compound; symmetry; experimental value; functional; formation energy [eV/atom]
Ge2KPt3; Cmcm; -; r²SCAN; -0.4
O4Ti3; I4/mmm; -; r²SCAN; -3.0
Li2O5Si2; P2/c; Li2O5Si2 (phase not stated): formation enthalpy -586.8 kcal/mol (single crystal, 298 K); r²SCAN; -2.8
TiFeCo2; Fm-3m; -; r²SCAN; -0.3
Rb2Li2SnO4; P-1; -; HSE06; -1.7
FeGaLa2O6; R-3; -; r²SCAN; -2.9
CoLiO2; P-1; CoLiO2 (R-3m): formation enthalpy -679.6 kJ/mol (powder, 300 K); r²SCAN; -1.7
H7Mg2Mn; Cmme; -; r²SCAN; -0.2